Calculated properties

PW91 run on AlCu2GaO4 in P-3m1, No. 164, ε_biax = +2% in the (0001) plane finished: calculated band gap Eg = 1.3 eV; vs observed: unstrained CuAl0.5Ga0.5O2 (alloy, R-3m): band gap = 2.84 eV (optical absorption)
PBE+D3(BJ)+SOC run on GaInSb2 in Pmc21, No. 26 finished: calculated band gap Eg = 0.0 eV; vs observed: Ga0.5In0.5Sb (alloy, F-43m): band gap = 0.34 eV
B3LYP run on B20 CoSi, ε_biax = +2.4% in the (111) plane (remark: doubtful: the step to a band edge, which was taken from another method's bands, may not hold here) finished: calculated band gap Eg = 0.6 eV
GGA-PBEsol run on Ga2MnPt in Fm-3m, No. 225, in the MnCoGa2 lattice finished: calculated band gap Eg = 0.0 eV
SCAN run on Ba2BiO6Sb in R-3, No. 148, ε_biax = +1.6% in the (10-10) plane finished: calculated band gap Eg = 2.1 eV
GW (G0W0 from PBEsol) run on Hg2S3SeZn2 in P3m1, No. 156 finished: calculated band gap Eg = 0.7 eV
DFT-LDA run on NaP2SbSe6 in C2, No. 5 finished: calculated band gap Eg = 1.3 eV
GGA-PBEsol run on NiPd in R-3m, No. 166, ε_biax = -0.75% in the (0001) plane finished: calculated band gap Eg = 0.0 eV
GGA-PBEsol run on InLaO6Sc2 in R3, No. 146 finished: calculated band gap Eg = 3.2 eV
GGA-PBE run on BrClFe, sheet, in the CuBrCl lattice finished: calculated band gap Eg = 0.0 eV
GGA-PBE run on Ag3CdNiSe4 in P-43m, spins alternating (111) planes finished: calculated band gap Eg = 0.0 eV
MS2 run on HfN3TiV in P3m1, No. 156, (10-10) plane strained biaxially by +1.6%, remaining dimensions unchanged finished: calculated band gap Eg = 0.0 eV